{"compound": "lanthanum copper oxyselenide", "space_group": "P4/nmm, no. 129", "method": "HSE06", "computed smallest direct gap [eV]": 2.71, "computed fundamental gap including spin–orbit effects [eV]": 2.62, "lab value": "band gap = 2.82 eV, band gap = 2.8 eV (direct)"}
{"compound": "RbCuSn3", "space_group": "I4mm, no. 107", "method": "r2SCAN", "magnetic moment [μ_B/atom]": 0.00}
{"compound": "AgIn3As2Te2", "space_group": "P-4m2, no. 115", "method": "r2SCAN", "average volume per atom [A^3/atom]": 31.2}
{"compound": "chalcopyrite magnesium germanium phosphide", "system": "Sb_Ge", "method": "the study of a defect (r2SCAN, along one configuration coordinate)", "full width at half maximum of the defect emission at 300 K [eV]": 0.35, "defect Huang-Rhys factor S": 14.6}
{"compound": "CdInAsS", "space_group": "R3m, no. 160", "method": "r2SCAN", "magnetic moment [μ_B/atom]": 0.00}
{"compound": "GeSiS3", "space_group": "P2_1/c, no. 14", "method": "G0W0 with spin-orbit coupling", "computed Eg [eV]": 3.31}
{"compound": "HgCd4Te5", "space_group": "R3m, no. 160", "method": "HSE06", "computed Eg [eV]": 0.98, "lab value": "HgCd4Te5 (alloy, F-43m): band gap = 1.05 eV (300 K, optical transmission)"}
{"compound": "germanium phosphide", "space_group": "P6_3/mmc, no. 194", "method": "r2SCAN", "crystallographic density Dx [g/cm³]": 3.72, "signed distance to the hull of all other phases (positive above) [meV/atom]": 6, "atomisation energy per atom [eV per atom]": 3.65, "lab value": "GeP (tetragonal high-pressure phase (distorted NaCl), quenched, I4mm): density = 4.9 g/cm³ (X-ray density)"}
{"compound": "Sc3ZrN3", "space_group": "I-43m, no. 217", "method": "r2SCAN", "E_f [eV per atom]": -1.83}
{"compound": "FeCo4", "space_group": "I4/m, no. 87", "method": "r2SCAN", "E_f [eV per atom]": 0.00}
{"compound": "MgZn2As2", "space_group": "P-3m1", "method": "B3LYP", "average volume per atom [A^3/atom]": 20.1}
{"compound": "Ge4Te3Se", "space_group": "R3m", "method": "HSE06", "computed smallest direct gap [eV]": 0.48, "computed fundamental gap including spin–orbit effects [eV]": 0.42}
{"compound": "V7Cr", "space_group": "I4/mmm, no. 139", "method": "PBEsol", "B0 [GPa]": 206}
{"compound": "NaAg3Ga20S32", "space_group": "I-42m", "method": "HSE06", "E_f [eV per atom]": -0.77}
{"compound": "SrZr3N4", "space_group": "Pm-3m, no. 221", "method": "r2SCAN+rVV10", "B0 [GPa]": 216}
{"compound": "ScW23Rh48", "space_group": "Pm, no. 6", "system": "spin-paired calculation", "method": "r2SCAN", "E_f [eV per atom]": -0.28}
{"compound": "BaSr4O5", "space_group": "R-3m", "method": "r2SCAN+U", "shear modulus μ [GPa]": 54, "tensile modulus [GPa]": 134}
{"compound": "(013) Y2Pd5Ga5 surface", "space_group": "Pmmm, no. 47", "method": "r2SCAN", "surface energy per unit area [J/m^2]": 1.22}
{"compound": "In3AsS3", "space_group": "Cm", "method": "r2SCAN", "magnetic moment [μ_B/atom]": 0.00}
{"compound": "Sr17MgCu18P18", "space_group": "P-3m1, no. 164", "method": "HSE06", "E_f [eV per atom]": -0.90}
{"compound": "HfTa2N", "space_group": "P4/nmm, no. 129", "method": "LDA", "average volume per atom [A^3/atom]": 14.5}
{"compound": "Cu2MoBr6", "space_group": "R-3", "method": "HSE06", "computed smallest direct gap [eV]": 0.36}
{"compound": "(110) tetragonal tungsten disilicide surface", "method": "RPBE", "E_ads(H) from RPBE [eV]": -0.28, "ΔE_ads(OH) at the RPBE level [eV]": -0.50, "difference in adsorption energy (H minus OH) calculated with the RPBE functional [eV]": 0.22}
{"compound": "NaSb", "space_group": "P2_1/c, no. 14", "method": "G0W0 with spin-orbit coupling", "computed Eg [eV]": 1.11, "lab value": "band gap = 0.8 eV (monoclinic, approximate)"}
{"compound": "(100) Cu2InAlSeS3 surface", "space_group": "P1, no. 1", "method": "r2SCAN", "surface energy per unit area [J/m^2]": 0.50}
{"compound": "zinc cyanamide", "space_group": "I-42d, no. 122", "method": "r2SCAN", "crystal elongation from the Wulff construction": 2.349, "Wulff shape flatness": 1, "largest {hkl} Wulff area fraction [%]": 74, "average surface energy γ_avg of the Wulff particle [J/m^2]": 0.54, "formation energy of a 5 nm nanoparticle [eV per atom]": -0.083, "sphericity of the Wulff shape": 0.80}
{"compound": "pseudowollastonite-type barium germanate", "method": "r2SCAN", "Debye sound velocity [km s⁻¹]": 2.81, "longitudinal sound velocity along the fastest direction [km s⁻¹]": 5.28, "slowest speed of sound in any crystal direction [km s⁻¹]": 2.21, "acoustic impedance Z (polycrystal) [MRayl]": 22.0, "Cahill–Watson–Pohl κL,min at T = 300 K [W/(m K)]": 0.72}
{"compound": "γ-Ni31Si12", "method": "r2SCAN", "magnetic moment [μ_B/atom]": 0.00}
{"compound": "CuZn3AlS5", "space_group": "P1, no. 1", "method": "r2SCAN+rVV10", "E_f [eV per atom]": -0.96}
{"compound": "GdCl3", "space_group": "C2/m", "method": "r2SCAN+rVV10", "B0 [GPa]": 12}
{"compound": "LaNi2P2", "space_group": "I4/mmm, no. 139", "method": "r2SCAN", "magnetic moment [μ_B/atom]": 0.00}
{"compound": "Ba3As4", "space_group": "Fdd2", "system": "(100) surface", "method": "r2SCAN+rVV10", "ionization potential [eV]": 2.97}